## MgSiSbAs in I212121
HSE06 results
volume: 27 Å³/atom

## InBiTe2 in R-3m
PET-OMat-S (machine-learned potential) results
volume: 35 Å³/atom

## HfIrCuAl in F-43m
r2SCAN+SOC results
volume: 15 Å³/atom

## ordered Ba0.75Ca0.25O in Pm-3m
rSCAN results
volume: 20 Å³/atom

## Mg2AgGaS4 in I-42m
r2SCAN+rVV10 results
volume: 22 Å³/atom

## ordered Co3Al1.5Ga2.5 in Pm
r²SCAN results
volume: 13 Å³/atom

## FeTaNbO6 in Cm
PBEsol results
volume: 12 Å³/atom

## Cs2AgCuBr6 in I4/mmm
PBEsol results
volume: 30 Å³/atom

## ordered Sn2CdTe2.5S0.5 in Cmmm
LDA results
volume: 28 Å³/atom

## TiNbCo4Al2 in P4/mmm
MACE-MPA-0 (machine-learned potential) results
volume: 13 Å³/atom

## Ba3Au4Cu2 in C2/m
MACE-MPA-0 (machine-learned potential) results
volume: 28 Å³/atom

## B3AlNAsP2 in Pm
MACE-MPA-0 (machine-learned potential) results
volume: 12 Å³/atom

## zinc tantalate in P42/mnm
MACE-MPA-0 (machine-learned potential) results
volume: 12 Å³/atom
measured: ZnTa2O6 (Pbcn): volume = 11.32 Å³/atom (diffraction)

## SrAs2S6 in P-31m
TM results
volume: 23 Å³/atom

## ordered Fe3Al0.5Ga0.5Si2 in P6/mmm
PBEsol results
volume: 13 Å³/atom

## ZrIr2 in Fd-3m
PBEsol results
volume: 17 Å³/atom
measured: volume = 16.61 Å³/atom (diffraction)

## Mn3Ni in I4/mmm
PBEsol results
remark: doubtful
volume: 11 Å³/atom

## SrFeO6I in P312
HSE06 results
remark: not the ground state
volume: 14 Å³/atom

## ZrTaIr2 in P4/mmm
PBEsol results
volume: 16 Å³/atom

## RbTiSe2 in C2/c
PBEsol results
volume: 31 Å³/atom

## Ga2AlPAs2 in Imm2
PET-OMat-S (machine-learned potential) results
volume: 23 Å³/atom

## Mn2CuAs2O8 in P-1
r²SCAN results
volume: 13 Å³/atom

## Ti3Pd3Si2Ge in P-6
PBEsol results
volume: 15 Å³/atom

## PtAu4Ag in Cmc21
EAM (force field) results
volume: 17 Å³/atom